First-principles data

When TaNbN2 (Imm2) is calculated with PET-MAD-S 1.6 (machine-learned potential), the G$_{Hill}$ is 226.0 GPa, the VRH-averaged elastic modulus E is 539.0 GPa, the Hill-averaged Poisson ratio is 0.193, the polycrystalline longitudinal sound velocity is 7.170 km/s, the transverse elastic wave velocity in the polycrystal is 4.423 km/s and the Debye temperature from elastic constants is 656.2 K.

In the lab, InP (F-43m) shows a shear modulus of 34.3 GPa (isotropic average of measured elastic constants) and a Young's modulus of 89 GPa. We ran PBE+D3 on rhombohedral indium monophosphide (InP) (R-3m) and found that its G$_{Hill}$ is 30.61 GPa, its VRH-averaged elastic modulus E is 77.74 GPa, its C$_{11}$ is 98.70 GPa, its C$_{12}$ is 34.59 GPa and its C$_{13}$ is 25.99 GPa.

When spinel Al$_{2}$HgSe$_{4}$ is calculated with PBE, the G$_{Hill}$ is 24.57 GPa, the VRH-averaged elastic modulus E is 65.11 GPa, the C$_{11}$ is 77.21 GPa, the C$_{12}$ is 54.46 GPa and the C$_{44}$ is 40.88 GPa.

When MgCdO2 (P4/mmm) is calculated with PET-OMat-S (machine-learned potential), the G$_{Hill}$ is 63.24 GPa, the VRH-averaged elastic modulus E is 164.0 GPa, the C$_{11}$ is 226.2 GPa, the C$_{12}$ is 76.88 GPa, the C$_{13}$ is 98.62 GPa and the C$_{33}$ is 206.9 GPa.